DFT results

| Formula | Space group | System | Functional | Result | measured |
|---|---|---|---|---|---|
| ScCuBaTeSe2 | Cmcm | - | hybrid DFT (HSE06) | calculated minimum direct band gap 1.26 eV; calculated band gap including spin-orbit coupling 0.94 eV | - |
| Sn2Rb2O3 | I213 | - | TASK | calculated band-gap energy 2.73 eV | - |
| RuPdAl2 | P4/mmm | spin-orbit: if heavy | DFT (r2SCAN) | lowest principal value of ρe-ph at 300 K from r2SCAN with any correction for spin-orbit interaction 3.87 micro-ohm cm; resistivity along the most resistive direction divided by that along the least resistive (r²SCAN, any spin-orbit correction included) 1.13; ρph(77 K) from Ziman's formula (r2SCAN, with any SOC correction) 0.43 micro-ohm cm; d ln ρe-ph/dT at T = 300 K (r2SCAN, SOC-corrected where applicable) 0.398 % per K; Drude relaxation time at 300 K 49.2 fs; unscreened plasma frequency ωp from the r²SCAN functional 4.97 eV | - |
| Ru2BaSb2 | I4/mmm | - | DFT (r2SCAN) | net magnetic moment μ 0.00 μB/atom | - |
| Sc5C2S3 | R-3m | - | DFT (r2SCAN) | crystallographic density Dx 3.64 g cm⁻³; energy above the convex hull of competing phases 21 meV atom⁻¹; atomisation energy per atom 6.09 eV/atom; density of states at the Fermi energy 0.19 per eV per atom | - |
| beta-molybdenum digermanide | I4/mmm | spin-orbit: if heavy | phonons alone in r2SCAN, at 300 K | r2SCAN electron-phonon resistivity at 300 K, SOC-corrected where applicable 27.12 micro-ohm cm; electron mean free path λ at 300 K (r2SCAN, with any SOC correction) 22.6 nm | - |
| RhVB3 | Cmcm | - | DFT (r2SCAN) | vF (rms) 3.87 10⁵ m/s; plasma frequency along the a axis 4.21 eV; ħω_p,b 2.88 eV; Drude plasma frequency for E ∥ c 4.08 eV | - |
| BaSrSn2Ge2Sb2As2 | P42 | - | hybrid DFT (HSE06) | calculated band-gap energy 0.35 eV | - |
| BaLaNbVO6 | P-421m | double counting: fixed, kelvin: 600, wavelength: 555 | r2SCAN+DMFT at 600 K with no U on the anions and a fixed double counting, paramagnetic, from the conductivity under 0.5 eV | DMFT plasma frequency from the optical conductivity below 0.5 eV 1.82 eV | - |
| ScSbS3 | P21/m | - | G0W0 from r2SCAN | Nv*K* (electrons, G_0W_0) 1.9; G0W0 electron effective mass along the lightest direction 0.32 m_0; G0W0 electron effective mass along the heaviest direction 4.54 m_0; assured electron Fermi-surface complexity factor Nv*K* at the G₀W₀ level 1.9; assured m*_DOS,e (G₀W₀) 1.12 m_0 | - |
| ferroelectric lithium metaniobate | - | - | DFT (r2SCAN) | mean atomic volume 10.6 Å3/atom | volume 10.62 Å³/atom (300 K, diffraction) |
| BiInCsSb3 | Pnma | (013)-oriented surface | r2SCAN+rVV10 | surface formation energy 0.50 J m⁻² | - |